Simulation summary

the CsK2Cl3 (010) surface (space group Immm, no. 71) (film 9.8 angstroms in thickness) was studied in DFT-HSE06, where its γ_surf equals 0.09 J/m2.
Within DFT-PBEsol, CaScBi2 (space group R-3m, no. 166) is found to have an E_form of -0.70 eV/atom.
LaCu2O4 (space group I41/a) was studied in optB88-vdW (remark: doubtful: the run may have ended in a false, metastable or unconverged electronic or spin state), where its density of electronic states g(E) within roughly 0.4 eV on either side of the Fermi level equals 0.418 states/eV per atom and its max. atomic spin moment ms equals 0.001 μ_B.
Within DFT-PBEsol, N_O (site 5 of 5) in Cs2Bi2O5 (space group P1, no. 1) (dopant: N, 20%) is found to have an a of 6.025 angstrom, a b of 6.282 angstrom, a lattice constant c of 7.271 angstrom, an average distance from the impurity site to the 2 nearest atoms of 2.148 angstrom and a volume change per atom of 1.224 %.
Within DFT-HSE06, the Sc6IrCo5 (010) surface (space group Cmmm, no. 65) (film 13.1 angstroms in thickness) is found to have a calculated energy gap of 0.00 eV.
Within r2SCAN+SOC, the (001) surface of Pd8AuIn2 (space group C2/m) (12.1 Å film) (remark: doubtful: it includes the strain energy of another functional's geometry) is found to have a γ_surf of 1.49 J/m2.
Within DFT-HSE06, Ti_La in hexagonal lanthanum oxide (space group P-3m1, no. 164) (1/18 substitution) is found to have a calculated width of the largest electronic gap close to EF of 3.462 eV, a net spin magnetization integrated over the cell of 1 μ_B and a max. atomic spin moment ms of 0.826 μ_B. Experiment gives undoped La2O3 (P-3m1) a band gap of 5.4 eV (single crystal, optical absorption edge).
Within optB88-vdW, HfZr6N7 (space group C2/m, no. 12) is found to have a density of electronic states g(E) within roughly 0.4 eV on either side of the Fermi level of 0.314 states/eV per atom.
the VRu3 (111) surface (space group Pm-3m, no. 221) (film 10.8 angstroms in thickness) was studied in rMS-RPBEl, where its density of electronic states g(E) within roughly 0.2 eV on either side of the Fermi level equals 1.177 states/eV per atom.
The (10-10) surface of Pd2NiTe6 (space group P-31m) (6.0 Å film) was studied in DFT-PBEsol, where its γ_surf equals 0.69 J/m2.
The (001) surface of Pd7ZnSb2As2 (space group I4/mmm) (14.9 Å film) was studied in DFT-PBEsol, where its γ_surf equals 1.18 J/m2.
Within HISS, the Bi2S2Se (100) surface (space group Immm, no. 71) (film 12.2 angstroms in thickness) is found to have a conduction band minimum below the vacuum level of 3.71 eV.
ordered HfTa0.5Nb0.5Ge (space group Immm, no. 71) was studied in DFT-r2SCAN, where its a equals 3.823 angstrom, its b equals 3.880 angstrom, its lattice constant c equals 14.75 angstrom, its crystal density equals 11.78 g/cm³, its average nearest-neighbor distance ⟨dNN⟩ equals 2.750 angstrom and its smallest interatomic separation equals 2.724 angstrom.
the In4Bi (010) surface (space group C2/m, no. 12) (film 4.7 angstroms in thickness) was studied in DFT-HSE06 (remark: doubtful: it includes the strain energy of another functional's geometry), where its γ_surf equals 0.35 J/m2.
Within r2SCAN+D3(BJ)-ATM, the ullmannite-type IrBiSe (001) surface (film 9.4 angstroms in thickness) is found to have a VBM depth below vacuum of 4.69 eV.
CrPd5Au6 (space group Immm, no. 71) was studied in DFT-r2SCAN (remark: not the ground state), where its density of electronic states g(E) within roughly 0.4 eV on either side of the Fermi level equals 0.624 states/eV per atom, its spin polarization near EF equals 27.66 % and its max. atomic spin moment ms equals 3.805 μ_B.
Within MACE-MPA-0 (machine-learned potential), Ti_Al (site 2 of 2) in monocalcium aluminate (space group P2_1/m, no. 11) (1/16 substitution) is found to have a substitution energy of 0.58 eV.
The (10-10) surface of Sc3RhIn3Sn2 (space group P-62m) (12.7 Å film) was studied in PET-OMAD-S (machine-learned potential), where its γ_surf equals 0.87 J/m2.
Within DFT-PBEsol, the NbNi2 (001) surface (space group I4/mmm, no. 139) (film 3.9 angstroms in thickness) is found to have a density of electronic states g(E) within roughly 0.2 eV on either side of the Fermi level of 1.542 states/eV per atom.
Within DFT-r2SCAN, neutral Al_i in Ga2Al (space group P4/mmm, no. 123) (54-atom supercell) is found to have a density of electronic states g(E) within roughly 0.4 eV on either side of the Fermi level of 0.356 states/eV per atom.
W4MnCr7Ge2Si2 (space group Fmm2) was studied in PBEsol+DMFT, where its highest long-lived on-site d-electron moment in the paramagnetic (PM) phase equals 1.349 μ_B, its largest instantaneous d-shell moment m_inst equals 2.326 μ_B and its effective mass enhancement equals 1.678.
Within r2SCAN+D3(BJ), Lu substituting for Y in MgY2Cu2 (space group P4/mbm) (6.25% Lu) is found to have a density of electronic states g(E) within roughly 0.4 eV on either side of the Fermi level of 0.829 states/eV per atom.
Within AM05, Hg substituting for Ga in RuCoGaGe (space group F-43m) (1 in 8) is found to have a density of electronic states g(E) within roughly 0.4 eV on either side of the Fermi level of 0.489 states/eV per atom.
Within DFT-PBEsol, the (100) surface of CoPt2 (space group I4/mmm) (6.7 Å film) is found to have a net spin moment of 0.95 μ_B/atom.
Within DFT-HSE06, Ge_Sb in A15 V3Sb (1/8 substitution) is found to have a density of electronic states g(E) within roughly 0.4 eV on either side of the Fermi level of 0.418 states/eV per atom.
Within DFT-PBEsol, the (11-20) surface of NaGeP (space group P63mc) (10.9 Å film) is found to have a VBM depth below vacuum of 3.68 eV.
the SrInN (100) surface (space group P4/nmm, no. 129) (film 3.8 angstroms in thickness) was studied in DFT-HSE06 (remark: doubtful: this k-mesh is coarse for a metal), where its VBM depth below vacuum equals 2.94 eV.
A two-dimensional structure of silicon monotelluride (space group Cmc2_1, no. 36) (2-layer) was studied in HSE06+D3, where its average nearest-neighbor distance ⟨dNN⟩ equals 2.445 angstrom, its distance between the outermost atomic planes equals 11.97 angstrom and its average spacing between neighboring layers equals 7.533 angstrom.
Neutral Pd_i in PdAu7 (space group Fm-3m, no. 225) (32-atom cell, Pd-rich growth conditions) was studied in DFT-HSE06 (remark: doubtful: it includes the strain energy of another functional's geometry), where its energy of formation equals 3.89 eV.
Ga_Mn in L12 MnPt3 (1/8 substitution) was studied in SevenNet-l3i5 (machine-learned potential), where its substitution energy equals -0.13 eV.
the FePt5Zn4 (110) surface (space group P4/mmm, no. 123) (film 4.0 angstroms in thickness) was studied in DFT-HSE06, where its work function equals 4.78 eV.
Within r2SCAN+D3(BJ)-ATM, a neutral In-on-Nb antisite (site 3 of 4) in Nb15In (space group Pm-3m) (32-atom cell) is found to have a density of electronic states g(E) within roughly 0.4 eV on either side of the Fermi level of 1.019 states/eV per atom.